Benchmark for Sn2TiO4 (P42/mbc)

Lattice constant a
- calculated, DFT-r2SCAN: 8.536 Å
- calculated, DFT-HSE06: 8.539 Å
- calculated, DFT-PBEsol: 8.474 Å
- measured: 8.492 Å (X-ray diffraction)

Band gap
- calculated, HSEsol: 1.89 eV
- calculated, DFT-HSE06: 1.96 eV
- calculated, GW (G₀W₀@r2SCAN): 2.47 eV
- calculated, GLLB-SC: 1.93 eV
- calculated, DFT-PBEsol: 1.04 eV
- calculated, evGW0: 2.61 eV
- calculated, r2SCAN+rVV10: 1.18 eV
- calculated, PBE0: 2.69 eV
- calculated, DFT-r2SCAN: 1.23 eV
- calculated, BLYP: 1.09 eV
- calculated, RS-DDH: 2.09 eV
- calculated, DD-RSH-CAM: 2.25 eV
- calculated, SCAN: 1.26 eV
- calculated, optPBE-vdW: 1.08 eV
- measured: 1.5 eV (optical gap, roughly, the onset of the photovoltage, at an unstated temperature, by surface photovoltage spectroscopy, on a powder)

Lattice constant c
- calculated, DFT-r2SCAN: 5.924 Å
- calculated, DFT-PBEsol: 5.914 Å
- calculated, DFT-HSE06: 5.913 Å
- measured: 5.923 Å (X-ray diffraction)